La10Se19 [P42/n] was studied in r2SCAN+rVV10 shifted to the HSE06 gap, where its refractive index in the long-wavelength limit equals 3.17, its high-frequency relative permittivity equals 10.0, its real refractive index (589 nm) equals 4.00, its long-wavelength birefringence equals 0.550, its optical anisotropy Δn (589 nm) equals 1.347 and its direct absorption edge (α = 1 μm⁻¹) equals 1.83 eV.

Within r2SCAN meta-GGA, TaAlGe [F222] (remark: metallic, and in good metals electrons carry most of the heat) is found to have a Pugh's ratio B/G of 1.71, a longitudinal wave velocity of 5.40 km/s, a shear-wave speed c_s of 3.10 km/s, a mean sound velocity v_m of 3.44 km/s, a Debye temperature of 406 K and a theoretical minimum κ_L of 1.0 W/mK.

CH₆F₆N₃P [R-3m] was studied in r2SCAN+rVV10, where its cell volume per atom equals 8.8 Å^3/atom. Measurements on it find a volume of 9.95 Å³/atom (diffraction).

Within r2SCAN meta-GGA, YCu₈Al₄ [I4/mmm] is found to have an Y 4d PDOS per atom integrated over occupied states of 2.3, a centroid of the occupied Y 4d PDOS (E_F = 0) of -2.47 eV, a Cu 3d PDOS per atom integrated over occupied states of 9.7, a centroid of the occupied Cu 3d PDOS (E_F = 0) of -3.36 eV, an Al 3p PDOS per atom integrated over occupied states of 2.8 and a centroid of the occupied Al 3p PDOS (E_F = 0) of -3.74 eV.